{"compound": "cubic Ca3Pd6In2", "space_group": "Im-3m", "method": "DFT (r2SCAN)", "volume [Å³ per atom]": 21.0}
{"compound": "monoclinic La8PtGa2", "space_group": "C2/m", "method": "DFT (r2SCAN)", "volume [Å³ per atom]": 30.7}
{"compound": "KZnGaCl4", "space_group": "P21/m", "method": "r2SCAN+rVV10", "volume [Å³ per atom]": 26.4}
{"compound": "monoclinic KNaTlI3", "space_group": "P21/m", "method": "r2SCAN+rVV10", "volume [Å³ per atom]": 39.9}
{"compound": "orthorhombic ordered Ba0.75Ca0.25Te", "space_group": "Cmmm", "method": "r2SCAN+rVV10", "volume [Å³ per atom]": 40.4}
{"compound": "triclinic Sc(NH3)2Br3", "space_group": "P-1", "method": "r2SCAN+rVV10", "volume [Å³ per atom]": 15.0, "measured": "volume 15.60 Å³/atom (293 K, diffraction)"}
{"compound": "cubic VFeRhGa", "space_group": "F-43m", "method": "DFT (r2SCAN)", "volume [Å³ per atom]": 13.0}
{"compound": "MgZr3P4", "space_group": "P2/c", "method": "DFT (r2SCAN)", "volume [Å³ per atom]": 18.6}
{"compound": "monoclinic Hf4Fe2Bi5", "space_group": "P2/m", "method": "r2SCAN+rVV10", "volume [Å³ per atom]": 27.0}
{"compound": "triclinic C15H10BrClO3", "space_group": "P-1", "method": "r2SCAN+rVV10", "volume [Å³ per atom]": 11.0}
{"compound": "cubic TlPt3O4", "space_group": "Fm-3m", "method": "DFT (r2SCAN)", "volume [Å³ per atom]": 14.2}
{"compound": "orthorhombic Ti3NbO8", "space_group": "Cmc21", "method": "r2SCAN+U", "volume [Å³ per atom]": 11.9}